First-principles data

| Formula | Space group | System | Functional | Remark | Result | lab value |
|---|---|---|---|---|---|---|
| GaInSSe | P3m1 | 2D form, 3L | PBE+D3(BJ) | - | cleavage energy 0.3 J m-2 | - |
| tin platinum sulfide (SnPt2S6) | P-31m | 2D form, 1L | PBE+D3(BJ) | - | E_vac − E_VBM 6.4 eV | - |
| La8O8TeSSe2 | C2/m | - | SevenNet-0 (machine-learned potential) | - | bulk elastic modulus 79 GPa | - |
| sodium copper silver oxide (Na6CuAgO4) | R-3 | - | PBE+U | doubtful | directional harmonic mean hole mass ⟨1/mh*⟩⁻¹ 2.886 m_0 | - |
| TiNb2TaC4 | P2/m | neutral Ti-on-Ta antisite, 32-atom cell | GGA-PBEsol | - | DOS within ~0.4 eV of EF 0.329 states/eV per atom | - |
| delafossite InCuO2 | R-3m | (10-10) surface, 5.8 Å film | PBE+U | - | WF 5.5 eV | - |
| wurtzite CdTe | P6_3mc | (11-20) slab, 11.5 Å thick film | HSE06@PBE | - | E_vac − E_VBM 5.8 eV | CdTe (F-43m): ionisation energy = 5.8 eV |
| iron boride (FeB) | Pnma | - | GGA-PBEsol | - | DOS within ~0.2 eV of EF 0.792 states/eV per atom; spin polarization P close to the Fermi level -76.74 %; maximum atom-resolved spin moment 1.164 μB | ordered moment = 1.1 μB (for Fe, 4 K, magnetisation) |